Computed values

| Compound | Symmetry | Case | experiment | Functional | Remark | Result |
|---|---|---|---|---|---|---|
| Au4 Mn1 | I4/m, #87 | - | ordered moment = 4.15 μB (for Mn), saturation moment per atom = 0.82 μB (tetragonal Ni4Mo-type, 4 K, SQUID magnetometry) | DFT (r2SCAN) | - | maximum magnetic moment on an individual atom 4.29 μ_B; μ_0M 0.60 T; absolute DOS spin polarization at E_F 5 %; min(E_non-FM) − E_FM 21 meV per magnetic atom |
| Mn4CN | P-6m2 | - | - | DFT (r2SCAN) | - | E_f -0.09 eV per atom |
| SrLaCuN2 | Cmmm | - | - | DFT (r2SCAN) | - | volume 17.8 Å3/atom |
| Fe1 Ru1 Si1 | Pnma, #62 | - | - | anisotropic Eliashberg theory in PBEsol | - | T_c obtained by solving the anisotropic Eliashberg equations 0.0 K |
| Be5 Mn2 Nb4 Si1 | Amm2, #38 | - | - | DFT (r2SCAN) | - | shear modulus of elasticity 104 GPa; Young's modulus E 255 GPa |
| Ni1 Se5 Y2 Zn1 | Cmc21, #36 | - | - | r2SCAN+rVV10 | - | volume 21.3 Å3/atom |
| Cs2 Ge4 Mg1 | Pccn, #56 | (010) facet | - | DFT (r2SCAN) | - | E_surf 0.10 J m-2 |
| La1 O6 Rh1 W1 | P21/c, #14 | spin-paired calculation | - | DFT (r2SCAN) | - | E_f -2.41 eV per atom |
| titanium dioxide-II | Pbcn, #60 | spin-paired calculation | TiO2 (P42/mnm): volume = 10.38 Å³/atom (diffraction) | DFT (r2SCAN) | - | volume 10.2 Å3/atom |
| Al1 Mo1 S5 Zr1 | Pca21, #29 | - | - | r2SCAN+rVV10 | - | E_f -1.23 eV per atom |
| Sr2PtI2 | P-3m1 | - | - | r2SCAN+rVV10 | - | E_f -1.36 eV per atom |
| Cr1 O7 Ru1 Sb1 | Cmcm, #63 | - | - | r2SCAN+U+rVV10 | - | E_f -1.39 eV per atom |
| Bi2 S5 | P-1, #2 | - | - | r2SCAN+rVV10 | - | crystallographic density D_x 5.64 g cm⁻³; energy relative to competing phases 49 meV/atom; cohesive energy 3.20 eV per atom |
| NbMn2GaC2 | P63/mmc | - | - | DFT (r2SCAN) | - | crystallographic density D_x 7.17 g cm⁻³; energy relative to competing phases 60 meV/atom; cohesive energy 5.43 eV per atom; electronic density of states at the Fermi level N(E_F) 0.46 per eV per atom |
| FeO3 | Im-3 | - | - | DFT (r2SCAN) | - | E_f -0.59 eV per atom |
| W4 Zn3 | Cm, #8 | - | - | DFT (r2SCAN) | - | magnetic moment 0.00 μB/atom |
| Fr2Nd2MgCdPo6 | Amm2 | (100) surface | - | DFT (r2SCAN) | perhaps lowered by a distortion | E_surf 0.33 J m-2 |
| Co1 N5 Ti2 Y2 | Cm, #8 | - | - | DFT (r2SCAN) | - | crystallographic density D_x 5.88 g cm⁻³; energy relative to competing phases 89 meV/atom; cohesive energy 6.13 eV per atom; electronic density of states at the Fermi level N(E_F) 0.06 per eV per atom |
| As2 Mg3 P2 Y2 | Pm, #6 | - | - | hybrid DFT (HSE06) | - | calculated bandgap 1.32 eV |
| Cu3 Ge1 O9 Si2 | P21/m, #11 | - | - | r2SCAN+U | - | K_0 50 GPa |
| F6 Nb1 Zn1 | P-1, #2 | - | - | DFT (r2SCAN) | the magnetic order is undecided | maximum magnetic moment on an individual atom 0.48 μ_B |
| Be6 N1 P3 | Ia-3, #206 | - | - | hybrid DFT (HSE06) | - | calculated E_g (direct) 1.28 eV |
| Te4 Ti1 Zn2 | Pm, #6 | - | - | r2SCAN+rVV10 | - | E_f -0.62 eV per atom |
| PtC (platinum carbide) | R-3m, #166 | - | - | r2SCAN+rVV10 | - | volume 10.7 Å3/atom |